* Th2Pa2O9 in P-3m1: r²SCAN total magnetic moment per atom 0.0 Bohr magnetons per atom
* orthorhombic NdCoO3 in Pnma: r²SCAN compression modulus 198 GPa; vs lab value: bulk modulus 165 GPa (295 K, lattice parameters under high pressure)
* LiThCu4 in Cmmm, (001) surface: r²SCAN specific surface energy 1.2 J/m²
* TlTa6W2Si8N20 in P-6m2, hexagonal: GGA-PBEsol crystal density 8.06 g/cm^3, energy relative to the most stable decomposition products 29 meV/atom, Fermi-level density of states 0.06 per eV per atom
* Hg2ZnBr2Cl2 in C2, monoclinic: HSE calculated smallest valence-to-conduction band separation at the same k-point 3.74 eV, calculated band gap including spin-orbit coupling 3.50 eV
* Cs2ZnSnSe4 in P2/c, monoclinic: r2SCAN+rVV10 heat of formation -1.0 eV per atom
* Cu3Te3I in P-421m, no spin: r2SCAN+rVV10 heat of formation 0.0 eV per atom
* CuCrO2 in P63/mmc: r2SCAN+U crystal density 5.60 g/cm^3
* AgNb2O6 in Immm: HSE calculated Eg 1.4 eV
* CaCu4Au3O12 in Im-3, cubic: r²SCAN crystal density 8.66 g/cm^3, energy relative to the most stable decomposition products 58 meV/atom, cohesive energy of the solid 3.81 eV per atom, Fermi-level density of states 0.59 per eV per atom
* Li12BiNb3O16 in R3m: r²SCAN crystal density 4.52 g/cm^3, energy relative to the most stable decomposition products 7 meV/atom, cohesive energy of the solid 5.07 eV per atom
* CaZr2ON2 in P4/nmm, tetragonal: r²SCAN heat of formation -2.3 eV per atom
* SrNb2O3 in I4/mmm, (001) surface: r²SCAN work function Φ 1.7 eV
* Y2Pb3O2 in I4/mmm, tetragonal, (109) face: r²SCAN specific surface energy 0.7 J/m²
* MgZnVO4 in Imma, orthorhombic, element: O: r²SCAN energy to create one oxygen vacancy on a crystal facet 3.88 eV
* AgAl3As2S2 in P-4m2, tetragonal: HSE calculated Eg 2.3 eV
* Sc4MgCu4Zn in P4/m, tetragonal: r²SCAN compression modulus 82 GPa
* Ge2P2Se6 in R-3, rhombohedral: HSE06+D3 total magnetic moment per atom 0.0 Bohr magnetons per atom
* HfZr4C4 in I4/m, tetragonal, helium interstitial defect (He_i): r²SCAN (remark: in a cell of 18 atoms) binding energy of a single interstitial He atom -2.44 eV, ΔV on adding one He atom 3.9 Å3
* NaLiCa2Lu2Si2O8F4 in P21: r²SCAN total magnetic moment per atom 0.0 Bohr magnetons per atom
* magnesium fluoride in Fd-3m, cubic: r2SCAN+rVV10 volume 26 A^3/atom; vs lab value: MgF2 (P42/mnm): volume 10.73 Å³/atom (diffraction)
* CsY3Zr5N9 in P3m1, trigonal: r2SCAN+rVV10 energy relative to the most stable decomposition products 34 meV/atom, Fermi-level density of states 0.19 per eV per atom
* AgCuVO4 in Pnma: HSE calculated Eg 3.0 eV
* La4Sc4PSe10Br in P1, triclinic: r²SCAN G-modulus 30 GPa, tensile modulus 78 GPa
* SrIrO3 in Pnma, orthorhombic, NSP calculation: r²SCAN crystal density 8.01 g/cm^3, cohesive energy of the solid 5.28 eV per atom, Fermi-level density of states 0.465 per eV per atom
* Cu2Ti2O5 in P-1, triclinic: r²SCAN heat of formation -2.3 eV per atom
* Na4Pd7Ga6 in Im-3m, cubic: r²SCAN crystal density 7.24 g/cm^3, energy relative to the most stable decomposition products 85 meV/atom, cohesive energy of the solid 3.38 eV per atom, Fermi-level density of states 0.29 per eV per atom
* NaBaGeTaO6 in F-43m, cubic, (211) face: r²SCAN (remark: may be polar) specific surface energy 1.7 J/m²
* HfTe in P4/nmm, tetragonal: r2SCAN+rVV10 compression modulus 54 GPa
* LiNi5Sn3 in P6322, hexagonal, (10-10) face: r²SCAN specific surface energy 0.9 J/m²
* KPtAsS2 in P21: r2SCAN, over all directions average electron effective mass 0.91 m0
* NaCa3La3Cd6As6Se5 in P3m1: r²SCAN crystal density 5.32 g/cm^3, energy relative to the most stable decomposition products 49 meV/atom, cohesive energy of the solid 3.58 eV per atom